First-principles data

revPBE gives ScTaO4 [P-4m2] (on the lattice of YTaO4) an orientationally averaged effective hole mass (harmonic average) of 1.553 m₀.

PBE+D3(BJ) gives HfSnS4 [P-3m1, no. 164] (under biaxial strain of +2.4% in the (0001) plane) an out-of-plane strain ε_⊥ for the (0001) orientation of -1.405 %.

DFT (PBEsol) gives ordered CdSe0.8Te0.2 [I-4m2, no. 119] a stiffness matrix element C13 of 44.04 GPa, a stiffness matrix element C33 of 60.37 GPa, a stiffness matrix element C44 of 20.94 GPa, a Poisson's ratio (Voigt–Reuss–Hill average) of 0.364, a polycrystalline longitudinal sound velocity of 3.504 km s⁻¹ and a transverse elastic wave velocity in the polycrystal of 1.618 km s⁻¹.

DFT (PBEsol) predicts that CaMg2Bi2 [P-3m1, no. 164] has an a-axis lattice constant of 4.734 Å, a cell parameter along the c axis of 7.587 Å, a mass density of 5.713 g/cc, a mean nearest-neighbour distance of 2.988 Å, a minimum first-shell distance around Bi of 2.917 Å and a distance from bismuth to the furthest atom in its first coordination sphere of 3.271 Å. In the lab, it shows a = 4.73, c = 7.68 Å (Al2CaSi2 type, X-ray diffraction) and a density of 5.8 g/cm³ (Al2CaSi2 type, direct density measurement).

DFT (PBEsol) gives ordered AlW0.5Mo0.5 [C2/m, no. 12] a volume of 15.0 A^3/atom.

DFT (r2SCAN) predicts that orthorhombic Ag2SO4 [Fddd, no. 70] (under biaxial strain of -2% in the (100) plane) has a volume of 13.5 A^3/atom. Measurements on unstrained Ag2SO4 (Fddd) find a volume of 13.40 Å³/atom (diffraction).

DFT (LDA) gives a sheet of NaGaSSe (in the unit cell of InGaSSe) a density of electronic states g(E) within roughly 0.2 eV on either side of the Fermi level of 1.238 states/eV per atom.

r2SCAN+rVV10 predicts that Bi2Te2S [R3m, no. 160] has a formation energy from the elements of -0.31 eV/atom.

DFT (PBEsol) predicts that MgCdSn2O6 [R3, no. 146] (+1% [1-100] uniaxial strain) has a mean strain normal to the load axis of -0.333 %.

DFT (PBEsol) gives LaCu [Pm-3m, no. 221] a stiffness matrix element C44 of 22.61 GPa, a Poisson's ratio (Voigt–Reuss–Hill average) of 0.359, a polycrystalline longitudinal sound velocity of 3.393 km s⁻¹, a transverse elastic wave velocity in the polycrystal of 1.590 km s⁻¹ and a θ_D^el of 187.1 K.

PET-OMat-S (machine-learned potential) gives TaPt3SSe7 [P3m1] (remark: doubtful: it includes the strain energy of another functional's geometry) a formation energy from the elements of -0.49 eV/atom.

DFT (PBEsol) predicts that Hf2Zr3Ga [P-6m2, no. 187] has an a-axis lattice constant of 3.155 Å, a cell parameter along the c axis of 14.77 Å, a mass density of 9.136 g/cc and a mean nearest-neighbour distance of 3.032 Å.